First-principles data

| formula | space group | system | theory | remark | calculated energy band gap [eV] | observed |
|---|---|---|---|---|---|---|
| Pt | #225 | 10 GPa | DFT (LDA) | - | 0.00 | Pt (Fm-3m) at ambient pressure: band gap = 0 eV (a metal, no gap) |
| HfTaC | #156 | with the lattice vectors of HfMoC | DFT-PBEsol | - | 0.00 | - |
| zinc-blende GaSb | - | - | DFT (LDA) | doubtful: the gap is so narrow that the bands may be crossed or inverted | 0.13 | band gap = 0.7 eV (ZnS type, 298 K) |
| AlB2-type YB$_2$ | #191 | 6 GPa | DFT-PBEsol | - | 0.00 | YB2 (P6/mmm) at ambient pressure: band gap = 0 eV (metallic, no gap) |
| rock-salt CsF | #225 | - | HSE06@PBE | - | 7.49 | band gap = 10.0 eV |
| cubic perovskite CsGeBr$_3$ | - | with the lattice vectors of CsCdBr$_3$ | HSE06@PBE | - | 0.86 | - |
| Si2N2O | Cmc21 | - | GW (G₀W₀@PBE) | - | 7.08 | - |
| SrMg$_2$N$_2$ | #164 | - | HSE06@PBE | - | 2.96 | - |
| hcp Sc | #194 | -1.5% uniaxial deformation along [0001] | DFT (r2SCAN) | - | 0.00 | unstrained Sc (P63/mmc): band gap = 0 eV (a metal, no gap) |
| Cs$_2$SiF$_6$ | #225 | - | HSE06@PBE | - | 9.49 | - |
| cubic ZnS | - | +0.75% uniaxial deformation along [111] | HSE06@PBE | - | 3.38 | unstrained ZnS (zincblende, F-43m): band gap = 3.68 eV (300 K) |
| Ba$_2$CuO$_2$I | #166 | - | hybrid DFT (HSE06) | - | 3.76 | - |
| CsCl-type IrAl | - | -1.5% equibiaxial strain in (001), other strain components zero | DFT (r2SCAN) | - | 0.00 | - |
| NbP | #63 | - | DFT (r2SCAN) | - | 0.00 | NbP (I41md): band gap = 0 eV (a metal, no gap) |
| Hg$_2$STe | #115 | with the lattice vectors of Cd$_2$STe | hybrid DFT (HSE06) | - | 0.00 | - |
| WRu$_2$Ag | #225 | - | WC | - | 0.00 | - |